First-principles data

According to HSE06, a (110) film of HfPdCu (approximately 7 Å thick, with Zn on the outermost Cu sites) has a calculated band gap of 0.00 eV.

Experiment gives Ti2Sn (P63/mmc) a volume of 17.81 Å³/atom (diffraction). According to PBEsol, Ti2Sn (Pnma, No. 62) has a volume per atom of 17.8 Å³/atom.